Calculated properties

NW (C2/m) by PBEsol => D_calc 15.30 g/cm3, average nearest-neighbor distance 2.069 angstrom, lattice parameter a 4.088 angstrom, lattice constant b 3.932 angstrom, unit-cell parameter c 5.455 angstrom, cell angle beta (conventional cell) 101.7 degrees; vs experimental value: NW (hexagonal, P-6m2): density 15940 kg/m³, or 15.94 g/cm³
MgSe4Zn3 (Cm) by PBEsol => hole effective mass (harmonic mean over directions) 0.317 m₀, Hill shear modulus 22.90 GPa, Hill-averaged Young's modulus 60.88 GPa, Poisson's ratio (Voigt–Reuss–Hill average) 0.329, longitudinal acoustic velocity (polycrystalline average) 4.346 km s⁻¹
Al2CoIr (P4/mmm), uniaxial [110] strain of +2% by rSCAN => net magnetization 0.09 Bohr magnetons per atom
CdO5Zn4 (R3m) by SevenNet-0 (machine-learned potential) => lowest optical phonon frequency at Γ (imaginary shown as negative) 40.80 cm⁻¹
Al3P2As (Imm2), -2.25% uniaxial strain along [001] by PBEsol => volume per atom 21.1 Å3/atom
FeNbTe3 (P2_1/m), spin polarization neglected by PBE => density of states within about 0.2 eV of the Fermi energy 0.902 states/eV per atom
AlGa7P6Sb2 (Pm), biaxial ε∥ = -1%, (001) plane by MACE-MPA-0 (machine-learned potential) => E(ε) − E(0) 1.704 meV atom⁻¹, mean in-plane stress σ∥ (positive = tensile) -1.195 GPa
Mg2O4Ti (P4_122), biaxial ε∥ = -1.5%, (001) plane by AM05 => hole effective mass (harmonic mean over directions) 1.937 m₀, E(ε) − E(0) 3.295 meV atom⁻¹, mean in-plane stress σ∥ (positive = tensile) -3.118 GPa
F3In (Pm-3m) by PBE+D3(BJ) (remark: doubtful: it includes the strain energy of another functional's geometry) => ΔE relative to R-3c 23.57 meV atom⁻¹
Sc2Se2Te, two-dimensional structure by rSCAN => computed minimum direct band gap 1.675 eV
hcp Sc (P63/mmc) by SevenNet-0 (machine-learned potential) (remark: without LO-TO splitting) => highest-frequency Γ mode without LO–TO splitting 173 cm⁻¹; vs experimental value: highest zone-centre phonon 230.5 cm⁻¹ (inelastic neutron scattering)
SiTa (P6_3/mmc), P = 4.5 GPa by LDA => density of states within about 0.2 eV of the Fermi energy 0.796 states/eV per atom
half-Heusler HfCoBi (F-43m) by mBJ => computed minimum direct band gap 1.471 eV
C3Si (P-4m2), under biaxial strain of +2% in the (001) plane, other dimensions fixed by PBEsol => E(ε) − E(0) 12.36 meV atom⁻¹, mean in-plane stress σ∥ (positive = tensile) 12.52 GPa
HfSi8Ti2Zr (Cm), biaxial ε∥ = +1%, (001) plane by r2SCAN => density of states within about 0.4 eV of the Fermi energy 0.260 states/eV per atom
B2InN7Sc4 (Cm), biaxial ε∥ = +0.5%, (001) plane by SevenNet-0 (machine-learned potential) => volume per atom 12.1 Å3/atom
Cl4CsK3 (Pm-3m) by PBE+D3 (remark: doubtful) => volume per atom 31.2 Å3/atom
Ge3Si (P-4m2) by PBEsol (remark: without LO-TO splitting) => highest-frequency Γ mode without LO–TO splitting 395 cm⁻¹
Se2SnZn (P-6m2) by LDA => enthalpy of formation -0.32 eV per atom
Ag3Br2Cl (P-3m1) by RPBE => elastic constant C33 34.40 GPa, elastic constant C44 7.33 GPa
chalcopyrite MgN2Si, -2.25% strain along the [110] axis, no transverse cell relaxation by PET-MAD-S 1.6 (machine-learned potential) => E(ε) − E(0) 5.152 meV atom⁻¹, uniaxial tensile stress (negative in compression) -7.128 GPa
N2TaW (P3m1), at the lattice parameters of MoWN2 by PBE => average nearest-neighbor distance 2.180 angstrom, mean bond length between the Ta site and its 6 nearest neighbours 2.200 angstrom
HgZnTe2 (R3m) by PBE => volume per atom 33.5 Å3/atom
InN2Sc (Imma) by PBEsol => volume per atom 11.9 Å3/atom